Simulation summary

1. alpha-Ga₂O₃ [R3̄c], Re-on-Ga substitution, 1-in-16 replacement: PBEsol (remark: doubtful: the moment doesn't fit the electron count, so bands are partly filled on this k-mesh) computed maximum gap around the Fermi energy 2.418 eV, computed HOMO-LUMO gap 0.000 eV; vs observed: undoped Ga2O3 (α, corundum, R-3c): band gap = 5.1 eV
2. CaMg2MnSe4 [Fmmm], neutral Mn vacancy, 32-atom cell: r²SCAN computed maximum gap around the Fermi energy 1.497 eV, computed HOMO-LUMO gap 0.000 eV
3. Cs2Sn2O3 [R-3m], neutral Sn vacancy, 28-atom cell: rVV10 computed maximum gap around the Fermi energy 1.578 eV, computed HOMO-LUMO gap 0.000 eV
4. PbFCl-type BaFI, O-on-F substitution, 1-in-8 replacement: HSEsol computed maximum gap around the Fermi energy 3.350 eV, computed HOMO-LUMO gap 1.392 eV, total magnetization of the cell 1 Bohr magnetons, largest local spin magnetic moment μ_spin 0.682 Bohr magnetons
5. rhombohedral B1 Be2 F1 O3 [R3̄c]: HISS computed maximum gap around the Fermi energy 9.127 eV, computed HOMO-LUMO gap 9.127 eV
6. orthorhombic Ag1 C1 K1 O3 [Pcca], Ge-on-C substitution, Ge doping level: 12.5%: HSE06 computed maximum gap around the Fermi energy 3.573 eV, computed HOMO-LUMO gap 3.573 eV
7. tetragonal O1 Pb1 [P4/nmm], Re-on-Pb substitution, 1-in-16 replacement: rVV10 (remark: doubtful: the moment doesn't fit the electron count, so bands are partly filled on this k-mesh) computed maximum gap around the Fermi energy 0.586 eV, computed HOMO-LUMO gap 0.000 eV; vs observed: undoped O1 Pb1 (α-O1 Pb1 litharge, tetragonal, P4/nmm): band gap = 1.92 eV
8. monoclinic I1 In1 Te1 [C2/m], S-on-I substitution, 1-in-12 replacement: HSE06+D3(BJ) computed maximum gap around the Fermi energy 1.138 eV, computed HOMO-LUMO gap 0.751 eV, total magnetization of the cell 1 Bohr magnetons, largest local spin magnetic moment μ_spin 0.496 Bohr magnetons
9. ferroelectric LiTaO3 [R3c], Co substituting for Li, 1 in 8: HSE06 (remark: doubtful) computed maximum gap around the Fermi energy 1.816 eV; vs observed: undoped LiTaO3 (near-stoichiometric ferroelectric LiTaO3, R3c): optical gap = 4.7 eV (UV-visible-NIR absorption)
10. GeO2 [I-4], P substituting for O (site 2 of 2), 1 in 24: HSE06 computed maximum gap around the Fermi energy 2.839 eV, computed HOMO-LUMO gap 2.839 eV, total magnetization of the cell 1 Bohr magnetons, largest local spin magnetic moment μ_spin 0.495 Bohr magnetons; vs observed: undoped GeO2 (rutile, P42/mnm): band gap = 4.68 eV
11. rhombohedral Hf1 Mg1 N2 [R3̄m], Si-on-N substitution, 1-in-14 replacement: HSE06 (remark: doubtful: a hybrid seldom loses a moment, so this one has probably kept a false state from its start) computed maximum gap around the Fermi energy 0.840 eV, computed HOMO-LUMO gap 0.000 eV, total magnetization of the cell 0.000 Bohr magnetons, largest local spin magnetic moment μ_spin 0.000 Bohr magnetons
12. monoclinic Al2 In1 P2 Sb1 [Cm], Se-on-P substitution (next to 2 Al and 2 In), Se doping level: 8.33%: MS1 computed maximum gap around the Fermi energy 1.482 eV, computed HOMO-LUMO gap 0.000 eV
13. trigonal As1 Ca1 Cu1 [P31m], neutral As-site vacancy (next to 6 Ca and 3 Cu), 27-atom supercell: r²SCAN computed maximum gap around the Fermi energy 0.304 eV, computed HOMO-LUMO gap 0.000 eV
14. monoclinic Ba2 Hf1 Se4 [P2₁/m], neutral Li interstitial, 28-atom supercell: optB88-vdW computed maximum gap around the Fermi energy 2.178 eV, computed HOMO-LUMO gap 0.000 eV
15. orthorhombic Ge1 S2 [Fdd2], Rh-on-Ge substitution (site 2 of 2), 1-in-12 replacement: HSE06 (remark: doubtful) computed maximum gap around the Fermi energy 1.199 eV; vs observed: undoped Ge1 S2 (phase not stated): band gap = 3.4 eV
16. monoclinic ordered W₀.₂₅Mo₀.₇₅Se₁.₅Te₀.₅ [Cm], neutral Se-site vacancy (site 6 of 6), 24-atom supercell: HSE06 computed maximum gap around the Fermi energy 0.700 eV, computed HOMO-LUMO gap 0.700 eV
17. ScAuO3 [Cmmm], Zn substituting for Au (site 2 of 2), 1 in 6: LC-ωPBE (remark: doubtful) computed maximum gap around the Fermi energy 5.938 eV
18. orthorhombic O5 Si1 Sn1 Zn1 [Amm2], neutral Zn-site vacancy (2-fold site), 48-atom supercell: HSE06 computed maximum gap around the Fermi energy 1.623 eV, computed HOMO-LUMO gap 0.000 eV, total magnetization of the cell 2 Bohr magnetons, largest local spin magnetic moment μ_spin 0.293 Bohr magnetons
19. FeZrBr6 [C2/m], S substituting for Br (site 2 of 2), 1 in 24: HSE06 (remark: doubtful) computed maximum gap around the Fermi energy 1.678 eV
20. rhombohedral Bi1 K1 Li6 O6 [R3̄m], Si-on-Bi substitution, 1-in-4 replacement: DD-RSH-CAM computed maximum gap around the Fermi energy 2.703 eV, computed HOMO-LUMO gap 1.977 eV, total magnetization of the cell 1 Bohr magnetons, largest local spin magnetic moment μ_spin 0.171 Bohr magnetons
21. fergusonite YNbO₄ [C2/c]: HSE06 computed maximum gap around the Fermi energy 5.215 eV, computed HOMO-LUMO gap 5.215 eV; vs observed: band gap = 4.55 eV (monoclinic fergusonite, powder, UV-vis diffuse reflectance)
22. trigonal ordered Mg₀.₁₂₅Cd₀.₈₇₅O [P3m1], Cu-on-Cd substitution (site 2 of 3), 1-in-21 replacement: HSE12s (remark: doubtful: the step to a band edge, which was taken from another method's bands, may not hold here) computed maximum gap around the Fermi energy 1.645 eV, computed HOMO-LUMO gap 1.645 eV
23. pseudo-hollandite TlCr₅Se₈: HSE06 computed maximum gap around the Fermi energy 0.882 eV, computed HOMO-LUMO gap 0.882 eV, largest local spin magnetic moment μ_spin 3.157 Bohr magnetons
24. Bi2S3O12 [C2/c]: GW (G0W0 from r2SCAN) computed maximum gap around the Fermi energy 6.673 eV, computed HOMO-LUMO gap 6.673 eV
25. La₂Zr₂O₇ pyrochlore, H-on-O substitution (next to 4 La), 1-in-28 replacement: PBEsol computed maximum gap around the Fermi energy 2.737 eV, computed HOMO-LUMO gap 0.572 eV
26. tetragonal scheelite BiVO₄, P-on-Bi substitution, 1-in-4 replacement: RS-DDH computed maximum gap around the Fermi energy 3.076 eV, computed HOMO-LUMO gap 3.076 eV
27. CsSnSb [P3m1]: HSE06 computed maximum gap around the Fermi energy 0.436 eV, computed HOMO-LUMO gap 0.436 eV
28. monoclinic ordered In₀.₃₇₅Al₀.₆₂₅P₀.₁₂₅As₀.₈₇₅ [Cm], Ge-on-Al substitution (site 2 of 5), 1-in-15 replacement: HSE06 (remark: doubtful) computed maximum gap around the Fermi energy 0.742 eV
29. Rb3OI [Pm-3m], Te substituting for I, 1 in 7: DD-r2SCANH (remark: doubtful) computed maximum gap around the Fermi energy 1.906 eV
30. orthorhombic As5 Ga7 Sb2 [Imm2]: HISS computed maximum gap around the Fermi energy 0.935 eV, computed HOMO-LUMO gap 0.935 eV
31. rhombohedral Ag3 K1 Rb2 Sb2 [R3̄m], neutral K-on-Rb antisite, 32-atom supercell: LAK computed maximum gap around the Fermi energy 1.605 eV, computed HOMO-LUMO gap 1.605 eV
32. orthorhombic ordered PbS₀.₇₅Se₀.₂₅ [Cmmm]: DSH computed maximum gap around the Fermi energy 0.591 eV, computed HOMO-LUMO gap 0.591 eV